Simulation summary

| Formula | Symmetry | System | Theory | Remark | Result | measured |
|---|---|---|---|---|---|---|
| Mg2Hg2Se3Te | P3m1 | +1% biaxial strain in the (0001) plane | GGA-PBEsol | - | computed electronic band gap 0.00 eV | - |
| rock salt hafnium(III) nitride | - | - | SG4 | - | DOS within ~0.2 eV of EF 0.296 states/eV per atom; Fermi-surface average of vF 11.06 10⁵ m/s; Drude plasma energy ħω_p averaged over directions 9.358 eV; orientationally averaged ρλ figure of merit 6.500 10⁻¹⁶ Ω m² | HfN (Fm-3m): plasma energy = 8.01 eV (film, 295 K, Drude-Lorentz fit to published optical spectra) |
| In2MgS2SeTe | P1, no. 1 | - | SevenNet-0 (machine-learned potential) | - | bulk modulus B0 26 GPa | - |
| Cu2Hg2S5Sc2Te | P1, no. 1 | - | GGA-PBEsol | - | effective mass of electrons 0.27 m0 | - |
| In3P2As | P-4m2 | - | GFN1-xTB (tight binding) | - | G_VRH 19.48 GPa; E_VRH 52.93 GPa; elastic stiffness coefficient c11 93.14 GPa; elastic stiffness coefficient c12 41.09 GPa; elastic stiffness coefficient c13 53.15 GPa; elastic stiffness coefficient c33 81.64 GPa | - |
| CsCl-type LiPd | Pm-3m, no. 221 | - | MS2 | - | DOS within ~0.2 eV of EF 0.381 states/eV per atom; Fermi-surface average of vF 7.416 10⁵ m/s | - |
| As2HfRh2Zr | P-4m2, no. 115 | - | PBEsol+U | without LO-TO splitting | top zone-centre optical mode 238 cm^-1 | - |
| Hg2STe | I-42d, no. 122 | keeping the Cd2STe lattice | PET-OMAD-S (machine-learned potential) | - | frequency of the lowest Γ-point optical mode (negative values denote imaginary frequencies) 13.71 cm^-1 | - |
| TaZnGe2 | P4/mmm | - | HSE06 | - | computed electronic band gap 0.00 eV | - |
| CdPb2S2Se | I4/mmm, no. 139 | - | HSE06 | - | computed electronic band gap 0.61 eV | - |
| BrCl2K | P63/mmc, no. 194 | - | GGA-PBEsol | - | low-frequency dielectric constant 6.0 | - |
| Sc2Se4Zr | Cmmm, no. 65 | - | GGA-PBEsol | - | average volume per atom 21.6 Å3/atom | - |
| In2Al3GaAs4P2 | Cm | at 3 GPa | r²SCAN | without LO-TO splitting | top zone-centre optical mode 406 cm^-1 | - |
| Ba2MgPd | R3m, no. 160 | - | MACE-MPA-0 (machine-learned potential) | - | average volume per atom 41.2 Å3/atom | - |
| Al2TaW | Pm, no. 6 | - | GGA-PBEsol | - | bulk modulus B0 182 GPa | - |
| germanium carbide (GeC) | Ama2, no. 40 | - | GGA-PBEsol | - | DOS within ~0.4 eV of EF 0.252 states/eV per atom; frequency of the highest optical mode at Γ in the computed cell 1369 cm^-1 | - |
| Br4CsK2Rb | P2/m, no. 10 | keeping the CsRbK2Cl4 lattice | DSH | - | computed electronic band gap 7.79 eV | - |
| NP5Rb2 | Fmmm, no. 69 | - | r²SCAN+D3(BJ) | doubtful: the cell and its end members may not have kept one structure | formation energy referenced to the I4/mcm phases of RbN3 and RbP3 12.81 meV/atom | - |
| Bi2S2Te | C2/m, no. 12 | uniaxially strained by +1.5% along [100], zero transverse strain | HSE06+D3(BJ) | without LO-TO splitting | top zone-centre optical mode 252 cm^-1 | - |
| Ga4InP5 | I-4m2, no. 119 | - | r²SCAN | - | average volume per atom 21.3 Å3/atom | - |
| CSiTi3 | Pm-3m, no. 221 | - | SG4 | - | Poisson's ratio (Hill) 0.365; speed of sound (longitudinal, polycrystalline) 7.383 km/s; polycrystalline shear wave velocity 3.400 km/s; Debye temperature from elastic constants 477.3 K | - |
| Ca2LaO6Ta | R-3, no. 148 | -1.6% isotropic strain within the (0001) plane | GGA-PBEsol | - | frequency of the lowest Γ-point optical mode (negative values denote imaginary frequencies) 116.5 cm^-1; one-third of the trace of the high-frequency dielectric tensor 4.437; isotropically averaged refractive index n(λ → ∞) 2.106; linear birefringence (e-ray index minus o-ray index) 0.010 | - |
| CaCu2Pb2Sc | P-3m1, no. 164 | - | r²SCAN | - | DOS within ~0.2 eV of EF 0.409 states/eV per atom | - |
| AlCuPt2 | Pmmm, no. 47 | - | LDA | - | average volume per atom 13.3 Å3/atom | - |
| HfTi2N | Cmmm | - | MS2 | - | DOS within ~0.2 eV of EF 0.412 states/eV per atom; Fermi-surface average of vF 3.725 10⁵ m/s | - |
| AgGeRhS4 | Imma, no. 74 | - | r²SCAN | without LO-TO splitting | top zone-centre optical mode 410 cm^-1 | - |
| AuNi5Sn6 | R-3, no. 148 | at 12 gigapascals | r²SCAN | - | average volume per atom 16.5 Å3/atom | - |
| GaSnTi4 | P-6m2, no. 187 | -3% isotropic strain within the (11-20) plane | PET-OMAD-S (machine-learned potential) | without LO-TO splitting | top zone-centre optical mode 342 cm^-1 | - |
| trigonal elemental selenium | - | (0001) biaxial strain, ε∥ = -3%, ε⊥ = 0 | LDA | doubtful: it relaxed to a cell whose proportions differ from the given one's by over 8% | energy relative to the unstrained structure 11.97 meV/atom; average of the two in-plane principal stresses (tension taken as positive) -2.682 GPa | - |
| La6MoO12 | R-3 | +0.75% biaxial strain in the (10-10) plane | MACE-MPA-0 (machine-learned potential) | - | average volume per atom 16.4 Å3/atom | - |
| gallium sesquitelluride (Ga2Te3) | I41md, no. 109 | - | r²SCAN | - | mass density 4.853 g/cm3; average nearest-neighbor distance 2.603 Å; unit-cell parameter a 7.747 Å; lattice parameter c 11.91 Å; mean Te–neighbor distance (2 nearest neighbors) 2.633 Å | Ga2Te3 (cubic, F-43m): density = 5.57 g/cm³ (298 K) |
| Ge5SiSn2 | Cm, no. 8 | - | GGA-PBEsol | without LO-TO splitting | top zone-centre optical mode 369 cm^-1 | - |